Q: What does rigid-ion Morse (force field) give for cubic TiSrO3 (Pm-3m, No. 221) (+2.4% [111] uniaxial strain)?
A: The V/N is 12.2 Å^3/atom.
Measurements on unstrained TiSrO3 (Pm-3m) find a volume of 11.91 Å³/atom (diffraction).

Q: What does DFT-PBEsol give for MgCd3Zn4O8 (P3m1) (-2% biaxial strain in the (0001) plane)?
A: The lattice parameter a is 6.584 angstrom, the length of lattice vector c is 5.598 angstrom, the D_calc is 5.934 g/cm³, the mean nearest-neighbor separation is 1.994 angstrom, the minimum first-shell distance around Zn is 1.951 angstrom and the first-shell Zn bond distance (max.) is 2.028 angstrom.

Task: estimate the DFT-PBEsol result for Fe2CoPd (P4/mmm) (-3.6% biaxial strain in the (001) plane).
Answer: calculated band gap 0.00 eV

Q: What does SevenNet-0 (machine-learned potential) give for TiZr2HfSi4 (Pm, No. 6)?
A: The V/N is 17.0 Å^3/atom.

Task: estimate the DFT-PBEsol result for ordered Ge0.75Si0.25 (P3m1, No. 156) (biaxially strained by +2.4% in the (0001) plane) (remark: doubtful).
Answer: E_strained − E_unstrained 13.29 meV/atom

Q: What does HSE06@PBE give for Au2SnS3 (Cc)?
A: The calculated band gap is 2.04 eV.

Q: What does DFT-PBEsol give for Nb4C3N (Pm-3m, No. 221)?
A: The calculated band gap is 0.00 eV.

Task: estimate the PW91 result for ordered Sc0.25Al0.75N (Pm-3m, No. 221) (remark: without LO-TO splitting).
Answer: maximum zone-center phonon frequency (no LO-TO splitting) 693 cm^-1

Q: What does optB88-vdW give for wurtzite ZnTe (P63mc)?
A: The C33 is 87.46 GPa, the C44 is 17.65 GPa, the Hill-averaged Poisson ratio is 0.291, the longitudinal wave velocity of the polycrystalline aggregate is 3.680 km s⁻¹, the S-wave velocity of the polycrystalline material is 1.999 km s⁻¹ and the Debye temperature from elastic wave velocities is 213.8 K.
In experiments on ZnTe (F-43m), the Poisson's ratio is 0.31 and the longitudinal speed of sound is 3.8 km/s (298 K). In experiments on ZnTe (phase not stated), the Debye temperature is 220 K (calorimetric, T to 0 limit, from fit to heat capacity data).

Q: What does DFT (LDA) give for anatase-type ZrO2?
A: The V/N is 14.0 Å^3/atom.
Experimentally, ZrO2 (P21/c) has a volume of 11.70 Å³/atom (diffraction).

Q: What does DFT-PBEsol give for Hf2Sb2TeSe (P2_1/m, No. 11) (3 GPa)?
A: The calculated band gap is 0.00 eV.

Q: What does DFT-PBE give for HgS (P6_3mc, No. 186)?
A: The V/N is 27.0 Å^3/atom.
Measurements on HgS (F-43m) find a volume of 25.05 Å³/atom (diffraction).